First-principles data

We ran r2SCAN+rVV10 on a Bi₂O₃(010)/GdTaO₄(001) junction, fit 2 and found that its work of separation is 0.730 J/m², its shortest distance across is 2.08 Å and its interface dipole is -1.10 eV.
We ran r2SCAN+rVV10 with HSE06 band edges on Cmcm HfGe2(001) on Fm-3m SrO(100), fit 2 (remark: this method failed a lab check: a barrier's change between two metals on one substrate) and found that its electron barrier is 0.498 eV and its hole barrier is 4.28 eV.
When SiC₂N₄(100) with a ZnWO₄(010) overlayer is calculated with r2SCAN+rVV10 with HSE06 band edges, the valence offset (film less substrate) is -1.39 eV and the conduction offset (film less substrate) is -2.60 eV.
We ran r2SCAN+rVV10 on a BaF₂(111)/KCl(100) junction and found that its work of separation is 0.253 J/m², its shortest distance across is 2.69 Å and its interface dipole is 0.0319 eV.
When the (0001) surface of MgHf2Ti2Hg4B4 (P-3m1) is calculated with DFT (PBEsol), the surface energy is 1.04 J/m².
When a HfNBr/BiOI van der Waals heterostructure is calculated with r2SCAN+rVV10 with HSE06 band edges (remark: this method failed a lab check: barrier for holes), the hole barrier from the lower sheet into the upper is 0.0622 eV.
When TeO₃ (tellurium(VI) oxide) (R3̄c, rhombohedral) is calculated with HSE06 hybrid DFT, the theoretical least direct gap is 3.05 eV and the theoretical band gap with spin-orbit coupling is 3.03 eV. When it is measured, the band gap is 3.1 eV (reanalysis of a published diffuse reflectance spectrum).
We ran r2SCAN+rVV10 on Fm-3m Ir(110) on Fm-3m Fe3Si(110) and found that its work of separation is 5.29 J/m², its shortest distance across is 2.50 Å and its contact potential is 0.0866 eV.
We ran r2SCAN meta-GGA on the (010) surface of PbHg4CdZn3Sn3O16 (P2) and found that its surface energy is 0.90 J/m².
We ran r2SCAN+rVV10 on a NaF(100)/BaSiO₃(001) junction and found that its work of separation is 0.415 J/m², its shortest distance across is 2.36 Å and its interface dipole is -0.0967 eV.
We ran r2SCAN meta-GGA on a NiSi₂ contact on BeTe(001) and found that its interface energy is 0.353 J/m².
When B2 MgPd is calculated with r2SCAN meta-GGA, the net magnetic moment is 0.00 μB per atom.